With HSE06+D3, we obtain for NO2 (space group P-1) (at 4 GPa) a volume per atom of 11 Å3/atom. In the lab, NO2 (P21/c) at ambient pressure shows a volume of 13.54 Å³/atom (228 K, diffraction). Calculations on In4NP2As (space group P-4m2) with PET-OMat-S (machine-learned potential) yield a volume per atom of 24 Å3/atom. With OFR2, we obtain for Al4N3P (space group P3m1) (at 6 GPa) a volume per atom of 12 Å3/atom. Calculations on CsKBrI (space group R3m) (+2% uniaxial strain along [0001]) with PET-OMat-S (machine-learned potential) yield a volume per atom of 49 Å3/atom. With PBEsol, we obtain for trirutile-type MgTa2O6 (+0.8% uniaxial strain along [110]) a volume per atom of 11 Å3/atom. Measurements on unstrained MgTa2O6 (P42/mnm) find a volume of 11.38 Å³/atom (diffraction). With LDA, we obtain for GeCl3 (space group R-3) a volume per atom of 27 Å3/atom. With HSEsol, we obtain for Sc3ZnAl2 (space group P4/mmm) (-1.5% biaxial strain in the (110) plane) a volume per atom of 18 Å3/atom. Calculations on Ac2NOBr (space group P3m1) with PBEsol yield a volume per atom of 24 Å3/atom.